Calculated properties

When beta-sodium disulfide in P63/mmc, No. 194 is calculated with B3LYP, the a-axis lattice constant is 4.515 angstrom and the c is 10.446 angstrom. As measured, it has a = 4.494, c = 10.228 Å (β, Li2O2 type, X-ray diffraction).

We ran LDA on triclinic tungsten oxytetrafluoride in P-1, No. 2 and found that its a-axis lattice constant is 4.863 angstrom, its unit-cell parameter b is 8.369 angstrom, its c is 8.389 angstrom, its interaxial angle alpha is 112.61 degrees, its unit-cell angle β is 94.10 degrees and its angle between the a and b axes is 94.31 degrees.

When TbInO3 in P63cm is calculated with SCAN, the a-axis lattice constant is 6.289 angstrom and the c is 12.245 angstrom. As measured, it has a = 6.309, c = 12.307 Å (273 K, diffraction).

We ran OFR2 on α-iron tetraphosphide and found that its a-axis lattice constant is 4.611 angstrom, its unit-cell parameter b is 13.634 angstrom, its c is 6.983 angstrom and its unit-cell angle β is 101.54 degrees.

We ran r²SCANh on trigonal tellurium and found that its a-axis lattice constant is 4.712 angstrom and its c is 5.834 angstrom. In the lab, it shows a = 4.457, c = 5.929 Å (hexagonal (A8), 293 K).

We ran revPBE on hexagonal close-packed ruthenium and found that its a-axis lattice constant is 2.731 angstrom and its c is 4.305 angstrom. Experimentally, it has a = 2.706, c = 4.282 Å (polycrystal, X-ray diffraction).

When orthorhombic YNiAl2 in Cmcm, No. 63 is calculated with BEEF-vdW, the a-axis lattice constant is 4.076 angstrom, the unit-cell parameter b is 10.257 angstrom and the c is 6.872 angstrom.

We ran vdW-DF3-opt2 on rhombohedral perovskite cesium germanium trichloride and found that its a-axis lattice constant is 7.535 angstrom and its c is 9.310 angstrom.